First-principles data

## Ag₃SeF (space group R3, rhombohedral)
DD-r2SCANH results
theoretical direct band gap: 1.717 eV

## Na₂InLaIBr₅ (space group P1, triclinic)
MS2 results
theoretical direct band gap: 3.123 eV

## Rb₂ThAu₂Te₄ (space group C2/m, monoclinic)
HSE06 results
theoretical direct band gap: 1.349 eV

## Sc₃In₂YN₆ (space group P2/m, monoclinic)
PBEsol results
theoretical direct band gap: 0.744 eV

## In₂Ga₂S₃Se (space group R3m, rhombohedral), +2% biaxial strain in the (0001) plane, other dimensions held
HSE06+D3(BJ) results
theoretical direct band gap: 1.371 eV
strain energy per atom: 7.154 meV atom⁻¹
mean in-plane normal stress in the tension-positive convention: 2.303 GPa

## Zn4InGaO7 (space group P63/mmc), -1.2% biaxial strain in the (11-20) plane
HSE06 results
theoretical direct band gap: 2.813 eV

## Zn4SeS2Te (space group I-4)
HSE06 results
theoretical direct band gap: 2.557 eV

## RbMg₄P₂As (space group P4/mmm, tetragonal)
HSE06 results
theoretical direct band gap: 2.162 eV

## KNa₂CdH₅ (space group Immm, orthorhombic), on the lattice of KNa2MgH5
PBE0-1/3 results
theoretical direct band gap: 4.330 eV

## Ge₃N₄ (space group P31c, trigonal), -2.4% uniaxial strain along [11-20]
PBEsol0 results
theoretical direct band gap: 4.729 eV

## MgIn₂Te₄ (space group P4̄2m, tetragonal)
HSE06 results
theoretical direct band gap: 1.606 eV
hole effective mass m_h* harmonically averaged over directions: 0.352 mₑ

## BaSe₃ (space group Cmcm, orthorhombic)
r2SCAN results
theoretical direct band gap: 0.439 eV
lab value: BaSe3 (P-421m): smallest direct gap = 1.7 eV (powder, optical absorption edge)